A (001)-oriented surface of InN2Y [I4_1/amd] (slab thickness = 4.7 Å) was studied in DFT (PBE), where its average nearest-neighbor distance equals 2.273 Å, its film thickness t from the outermost nuclear positions equals 2.429 Å and its shortest interatomic distance d_min equals 2.261 Å. Within DFT-LDA, the (10-10) surface of 2H-SiC [P63mc] (8.0 Å film, hydrogen-capped) is found to have an electron affinity of 2.30 eV. Within DFT (PBEsol), a (001)-oriented surface of rutile-type ruthenium oxide (slab thickness = 7.7 Å) is found to have a surface energy σ of 2.03 J/m^2. Within SevenNet-l3i5 (machine-learned potential), a sheet of WMoTe4 [Pmmn] (1 layer) (remark: doubtful: it includes the strain energy of another functional's geometry) is found to have a ΔH_f of -0.21 eV atom⁻¹. Within DFT (PBE), a (0001)-oriented surface of hexagonal close-packed zinc (slab thickness = 10.2 Å) is found to have an average nearest-neighbor distance of 2.626 Å, a film thickness t from the outermost nuclear positions of 7.467 Å and a shortest interatomic distance d_min of 2.626 Å. A (11-20)-oriented surface of CSi3 [P3m1] (slab thickness = 11.8 Å) was studied in r2SCAN meta-GGA, where its electronic DOS in a window of about ±0.2 eV centered on the Fermi energy equals 0.145 states/eV per atom. Within vdW-DF-cx, a sheet of TaWS4 [Cm] (1 layer) is found to have an electron affinity of 5.74 eV. Co3FeMn2P3 [Amm2] was studied in DFT (PBE) (remark: doubtful: the average over energy may be far from the value at the Fermi level itself, and can even change the other way), where its electronic DOS in a window of about ±0.4 eV centered on the Fermi energy equals 0.607 states/eV per atom and its spin polarisation near the Fermi level equals -31.94 %. AlIn2N6Sc3 [P31m] was studied in r2SCAN meta-GGA, where its lattice parameter a equals 6.031 Å and its unit cell dimension c equals 5.297 Å. A (010)-oriented surface of CGe3Si4 [Cm] (slab thickness = 9.2 Å) was studied in DFT (PBE), where its E_vac − E_F equals 4.68 eV. Experiment gives TiH2 (Fm-3m) a formation enthalpy of -144 kJ/mol (cubic, 298 K). Within DFT (PBE), fluorite-type titanium dihydride is found to have a ΔH_f of -0.51 eV atom⁻¹. Within PET-MAD-S 1.6 (machine-learned potential), a (11-20)-oriented surface of AlAsInSb [P3m1] (slab thickness = 15.3 Å) is found to have a surface energy σ of 0.53 J/m^2. ordered NiGe0.5Si0.5 [P2_1/m] was studied in PET-OMat-S (machine-learned potential), where its compression modulus equals 146 GPa. Sn2Pt2S3Se3Te2 [Pm] was studied in MACE-MPA-0 (machine-learned potential) (remark: doubtful: it relaxed to a cell whose proportions differ from the given one's by over 8%), where its arithmetic mean of the Voigt and Reuss shear moduli equals 10.53 GPa, its isotropic Young's modulus in the Voigt–Reuss–Hill (VRH) scheme equals 26.56 GPa, its Γ-point frequency of the computational cell's topmost phonon branch equals 288.9 cm⁻¹, its Poisson's ratio (Voigt–Reuss–Hill average) equals 0.261, its longitudinal wave speed c_L in a polycrystal equals 2.257 km s⁻¹ and its polycrystalline shear wave velocity equals 1.283 km s⁻¹. Within DFT (PBEsol), S_As in AsSb3Se3 [R3m] (1 out of 4) (remark: doubtful: the moment doesn't fit the electron count, so bands are partly filled on this k-mesh) is found to have a calculated maximum bandgap in the neighbourhood of the Fermi energy of 0.349 eV and a calculated ε(lowest unoccupied) − ε(highest occupied) of 0.000 eV. A film with its surfaces parallel to the (001) planes of aluminium tantalate (film thickness ~10 Å) was studied in HSEsol, where its calculated lowest direct band-gap energy E_dir equals 4.485 eV. The (010) surface of Cd3In [Immm] (11.1 Å film) was studied in DFT (PBEsol), where its average nearest-neighbor distance equals 2.910 Å, its film thickness t from the outermost nuclear positions equals 8.714 Å and its shortest interatomic distance d_min equals 2.910 Å. Si_Ge (10-fold site) in orthorhombic molybdenum digermanide (12.5% Si doping) was studied in DFT-LDA, where its electronic DOS in a window of about ±0.4 eV centered on the Fermi energy equals 0.137 states/eV per atom. Experiment gives MoSSe (P3m1) an optical gap of 1.78 eV (film, 1 layer, 0 K, photoluminescence of the neutral exciton). A two-dimensional (2D) nanosheet of MoSSe [P-3m1] (2 ML) was studied in PBE+D3(BJ), where its calculated bandgap equals 0.90 eV. The (010) surface of TiNbGe4 [Amm2] (3.7 Å film) was studied in DFT (PBE), where its surface energy σ equals 1.41 J/m^2. Within DFT (PBE), a (100)-oriented surface of FeB-type titanium monosilicide [Pnma] (slab thickness = 12.9 Å) (remark: doubtful: it includes the strain energy of another functional's geometry) is found to have a surface energy σ of 2.37 J/m^2. A (110)-oriented surface of ordered In0.5Ga0.5N [I-42d] (slab thickness = 6.8 Å) was studied in DFT-LDA, where its ionization energy equals 5.74 eV. When Fe (Im-3m) is measured, the shear modulus is 82 GPa (polycrystal, electrolytic) and the Young's modulus is 205 GPa (polycrystal, mean of compiled measurements). iron [Fm-3m] was studied in r2SCAN meta-GGA (remark: doubtful), where its electronic DOS in a window of about ±0.4 eV centered on the Fermi energy equals 1.613 states/eV per atom, its arithmetic mean of the Voigt and Reuss shear moduli equals 186.0 GPa, its isotropic Young's modulus in the Voigt–Reuss–Hill (VRH) scheme equals 466.2 GPa, its elastic tensor component C11 equals 458.8 GPa, its elastic tensor component C12 equals 243.2 GPa and its elastic tensor component C44 equals 268.0 GPa. Within r2SCAN+D3(BJ), AlAs3Ga2 [Imm2] is found to have a calculated bandgap of 1.43 eV. A (0001)-oriented surface of karelianite (vanadium trioxide) (slab thickness = 9.6 Å) was studied in AM05 (remark: doubtful: it includes the strain energy of another functional's geometry), where its surface energy σ equals 1.71 J/m^2. The (101) surface of NiRu [P4/mmm] (8.5 Å film) was studied in DFT (PBE), where its electronic DOS in a window of about ±0.2 eV centered on the Fermi energy equals 1.550 states/eV per atom. Within rev-vdW-DF2, In_Pt in sudovikovite (platinum diselenide) (1 out of 9) is found to have a lattice parameter a of 3.796 Å, a unit cell dimension c of 5.137 Å, an average of the 6 shortest interatomic distances from the doping site of 2.702 Å and a ΔV_atom/V_atom of 3.627 %. Ge2Pb [P-6m2] was studied in rSCAN, where its electronic DOS in a window of about ±0.4 eV centered on the Fermi energy equals 0.193 states/eV per atom. A neutral Sn vacancy in SnSi2O6 [C2] (36-atom cell) was studied in DFT (PBEsol), where its mean radial displacement of the defect's first coordination shell (positive outward) equals 0.031 Å and its largest atomic shift in the host crystal equals 0.260 Å. Within r2SCAN meta-GGA, a (110)-oriented surface of Co2MnTi [Fm-3m] (slab thickness = 8.0 Å) (remark: doubtful) is found to have an E_vac − E_F of 4.52 eV. The (010) surface of GeSi2N4 [P21/m] (7.4 Å film) was studied in DFT (PBEsol), where its surface energy σ equals 2.59 J/m^2. Within DFT (PBE), Se_Te^{0} (site 1 of 3) in Pt3SeTe5 [R3] (36-atom host supercell, chemical potentials taken from the elemental phases) is found to have a formation enthalpy of 0.07 eV.